Simulation summary

compound & symmetry & system & method & remark & result & experiment \\
\hline
WMo$_{2}$O$_{8}$ & P$\bar{3}$m1, #164 & (001) in-plane biaxial strain of +2% & rev-vdW-DF2 & - & cell length c 5.853 Å; density 4.915 g/cm3; mean nearest-neighbour distance 1.803 Å; shortest bond length from W to its first coordination sphere 1.953 Å; distance from W to its farthest first-shell neighbor 1.953 Å; out-of-plane strain normal to (001) -4.465 % & - \\
Hf3Ru4Sb & R-3m & - & r²SCAN & doubtful & cell length c 22.41 Å & - \\
TiZr3Co4 & Pmmm & - & r²SCAN & doubtful & cell length c 9.162 Å & - \\
Li$_{2}$TiF$_{6}$ & P4$_{2}$/mnm, #136 & (100) in-plane biaxial strain of +0.8% & r²SCAN & - & cell length c 8.924 Å; density 3.081 g/cm3; mean nearest-neighbour distance 1.904 Å; shortest bond length from F to its first coordination sphere 1.879 Å; distance from F to its farthest first-shell neighbor 2.064 Å; out-of-plane strain normal to (100) -0.736 % & unstrained Li2TiF6 (P42/mnm): a = 4.63, c = 8.935 Å (diffraction) \\
InGa$_{3}$P$_{4}$ & P3m1, #156 & (10$\bar{1}$0) in-plane biaxial strain of -1% & r²SCAN+rVV10 & - & cell length c 12.81 Å; density 4.413 g/cm3; mean nearest-neighbour distance 2.361 Å; shortest bond length from In to its first coordination sphere 2.461 Å; distance from In to its farthest first-shell neighbor 2.520 Å; out-of-plane strain normal to (10$\bar{1}$0) 0.609 % & - \\
Hf$_{3}$Br$_{2}$Cl$_{4}$ & P3m1, #156 & - & HSE06+D3 & doubtful: two programs disagree under rev-vdW-DF2 & cell length c 20.68 Å & - \\
CrF$_{6}$ & R$\bar{3}$, #148 & (11$\bar{2}$0) in-plane biaxial strain of -0.75% & r²SCAN+rVV10 & doubtful: two programs disagree under rev-vdW-DF2 & cell length c 12.78 Å & - \\
Sn$_{2}$Ge$_{3}$SSe$_{4}$ & R3m, #160 & (10$\bar{1}$0) in-plane biaxial strain of +1.2% & HSE06 & - & cell length c 53.42 Å; density 5.380 g/cm3; mean nearest-neighbour distance 2.677 Å; shortest bond length from Se to its first coordination sphere 2.637 Å; distance from Se to its farthest first-shell neighbor 3.131 Å; out-of-plane strain normal to (10$\bar{1}$0) -0.823 % & - \\